Calculated properties

At the LDA level, silicon carbide (Ama2, #40) shows an atomic volume of 10.8 A^3/atom. In experiments on SiC (24-layer polytype, R3m), the volume is 10.37 Å³/atom (diffraction).
According to r²SCAN, H2HgSnO4 (Pmc21) has an atomic volume of 11.1 A^3/atom.
According to PET-OMAD-S (machine-learned potential), AlGaPSb (Pmm2, #25) has an atomic volume of 24.2 A^3/atom.
At the r²SCAN+D3(BJ)-ATM level, CO2 (I-42d) shows an atomic volume of 7.5 A^3/atom. When CO2 (Pa-3) is measured, the volume is 14.82 Å³/atom (150 K, diffraction).
At the PBE level, bcc titanium shows an atomic volume of 17.2 A^3/atom. Experiment gives it a volume of 17.68 Å³/atom (298 K, diffraction).
At the PBEsol level, molybdenum mononitride (P6_3/mmc, #194) (uniaxially strained by +0.8% along [0001]) shows an atomic volume of 9.9 A^3/atom. In experiments on unstrained MoN (P63mc), the volume is 10.01 Å³/atom (diffraction).
At the SevenNet-l3i5 (machine-learned potential) level, potassium molybdenum silver carbide (KMo2AgC2) (P-6m2, #187) (uniaxially strained by -0.75% along [0001]) shows an atomic volume of 16.1 A^3/atom.
At the SevenNet-l3i5+D3(BJ) (machine-learned potential) level, Hf3N4O6Ti3 (Cm, #8) ((001) in-plane biaxial strain of +1.2%) shows an atomic volume of 12.9 A^3/atom.
According to PBE, wurtzite AlAs (P63mc) has an atomic volume of 23.6 A^3/atom. In the lab, AlAs (F-43m) shows a volume of 22.67 Å³/atom (diffraction).
According to PBEsol, BaFe2TiO6 (R3) has an atomic volume of 11.6 A^3/atom.
According to MACE-MPA-0 (machine-learned potential), iron nickel nitride (Fe2Ni2N) (P4/mmm, #123) has an atomic volume of 10.5 A^3/atom.
At the PBE level, GeNiS7Sm3 (P6_3, #173) shows an atomic volume of 21.3 A^3/atom.